Formula; Space group; Case; Functional; Remark; Result; experiment
bismuth sulphide; R-3m; absolute temperature 300 K; r2SCAN+rVV10; -; "lattice contribution to the thermal conductivity 2.7 W/mK; isotopically pure lattice thermal conductivity 2.8 W/mK; polycrystalline lattice thermal conductivity (100 nm grain size) 1.9 W/mK; thermal diffusivity due to phonons 1.8 mm²/s; isochoric heat capacity Cv 1.50 MJ/(m³ K); mode-heat-capacity-weighted average anharmonic linewidth as a percentage of frequency 4.0"; Bi2S3 (Pnma): thermal conductivity = 2 W/(m K)
ScSiSe3; R-3; absolute temperature 600 K; r2SCAN+rVV10; -; "lattice contribution to the thermal conductivity 3.8 W/mK; isotopically pure lattice thermal conductivity 3.8 W/mK; polycrystalline lattice thermal conductivity (100 nm grain size) 2.6 W/mK; thermal diffusivity due to phonons 2.3 mm²/s; isochoric heat capacity Cv 1.66 MJ/(m³ K); mode-heat-capacity-weighted average anharmonic linewidth as a percentage of frequency 2.3"; -
double perovskite Nd2CoMnO6; -; absolute temperature 300 K; r2SCAN+U; -; "lattice thermal conductivity κL in the a direction 6.2 W/mK; lattice thermal conductivity κl in the b direction 4.8 W/mK; phonon thermal conductivity parallel to c 6.6 W/mK"; -
MnIrS3; R-3; at 300 K; DFT (r2SCAN); "metallic, and in good metals electrons carry most of the heat; the lattice part leaves out scattering by electrons, so may be too high"; "lattice contribution to the thermal conductivity 6.8 W/mK; isotopically pure lattice thermal conductivity 6.9 W/mK; polycrystalline lattice thermal conductivity (100 nm grain size) 3.6 W/mK; thermal diffusivity due to phonons 3.2 mm²/s; isochoric heat capacity Cv 2.12 MJ/(m³ K); mode-heat-capacity-weighted average anharmonic linewidth as a percentage of frequency 1.2"; -
O3-sodium cobalt oxide; R-3m; absolute temperature 600 K; r2SCAN+U; -; "lattice thermal conductivity κL in the a direction 22 W/mK; lattice thermal conductivity κl in the b direction 22 W/mK; phonon thermal conductivity parallel to c 6.9 W/mK"; -
Co2TeO3; C2/c; absolute temperature 300 K; r2SCAN+U; -; "lattice contribution to the thermal conductivity 4.6 W/mK; isotopically pure lattice thermal conductivity 4.6 W/mK; polycrystalline lattice thermal conductivity (100 nm grain size) 3.0 W/mK; thermal diffusivity due to phonons 1.9 mm²/s; isochoric heat capacity Cv 2.43 MJ/(m³ K); mode-heat-capacity-weighted average anharmonic linewidth as a percentage of frequency 2.7"; -
NiPd3S4; P42/m; at 300 K; DFT (r2SCAN); -; "lattice thermal conductivity κL in the a direction 24 W/mK; lattice thermal conductivity κl in the b direction 24 W/mK; phonon thermal conductivity parallel to c 18 W/mK"; -
black P; Cmce; at 300 K; r2SCAN+rVV10; -; "lattice thermal conductivity κL in the a direction 94 W/mK; lattice thermal conductivity κl in the b direction 6.4 W/mK; phonon thermal conductivity parallel to c 38 W/mK"; thermal conductivity = 13.2 W/(m K) (black, polycrystal, 273 K), thermal conductivity = 28 W/(m K) (along c, 300 K, beam-offset time-domain thermoreflectance)
MnCr(PO4)2; P21/m; absolute temperature 300 K; r2SCAN+U; -; "lattice contribution to the thermal conductivity 10 W/mK; isotopically pure lattice thermal conductivity 10 W/mK; polycrystalline lattice thermal conductivity (100 nm grain size) 6.0 W/mK; thermal diffusivity due to phonons 4.3 mm²/s; isochoric heat capacity Cv 2.41 MJ/(m³ K); mode-heat-capacity-weighted average anharmonic linewidth as a percentage of frequency 1.3"; -
TiSe5; Cmcm; absolute temperature 300 K; r2SCAN+rVV10; "metallic, and in good metals electrons carry most of the heat; the lattice part leaves out scattering by electrons, so may be too high"; "lattice thermal conductivity κL in the a direction 7.5 W/mK; lattice thermal conductivity κl in the b direction 0.89 W/mK; phonon thermal conductivity parallel to c 3.0 W/mK"; -
Sm2O2Te; I4/mmm; at 300 K; DFT (r2SCAN); -; "lattice thermal conductivity κL in the a direction 7.9 W/mK; lattice thermal conductivity κl in the b direction 7.9 W/mK; phonon thermal conductivity parallel to c 2.5 W/mK"; -
GeSeS; Pmm2; absolute temperature 600 K; r2SCAN+rVV10; -; "lattice contribution to the thermal conductivity 7.8 W/mK; isotopically pure lattice thermal conductivity 7.9 W/mK; polycrystalline lattice thermal conductivity (100 nm grain size) 6.1 W/mK; thermal diffusivity due to phonons 4.7 mm²/s; isochoric heat capacity Cv 1.66 MJ/(m³ K); mode-heat-capacity-weighted average anharmonic linewidth as a percentage of frequency 2.2"; -
hP12-WB2; P63/mmc; at 600 K; DFT (r2SCAN); "metallic, and in good metals electrons carry most of the heat; by r2SCAN, their part is 64 W/(m K) at 300 K; the lattice part leaves out scattering by electrons, so may be too high"; "lattice thermal conductivity κL in the a direction 31 W/mK; lattice thermal conductivity κl in the b direction 31 W/mK; phonon thermal conductivity parallel to c 19 W/mK"; -
InRh5S8; F-43m; at 300 K; DFT (r2SCAN); -; "lattice contribution to the thermal conductivity 4.1 W/mK; isotopically pure lattice thermal conductivity 4.1 W/mK; polycrystalline lattice thermal conductivity (100 nm grain size) 2.9 W/mK; thermal diffusivity due to phonons 2.0 mm²/s; isochoric heat capacity Cv 2.03 MJ/(m³ K); mode-heat-capacity-weighted average anharmonic linewidth as a percentage of frequency 0.99"; -
Ba5Ru2O9Cl2; P63/mmc; at 300 K; DFT (r2SCAN); -; "lattice contribution to the thermal conductivity 1.1 W/mK; isotopically pure lattice thermal conductivity 1.1 W/mK; polycrystalline lattice thermal conductivity (100 nm grain size) 0.98 W/mK; thermal diffusivity due to phonons 0.64 mm²/s; isochoric heat capacity Cv 1.72 MJ/(m³ K); mode-heat-capacity-weighted average anharmonic linewidth as a percentage of frequency 3.7"; -
ZnBeS2; I-42d; absolute temperature 300 K; DFT (r2SCAN); -; "lattice thermal conductivity κL in the a direction 21 W/mK; lattice thermal conductivity κl in the b direction 21 W/mK; phonon thermal conductivity parallel to c 21 W/mK"; -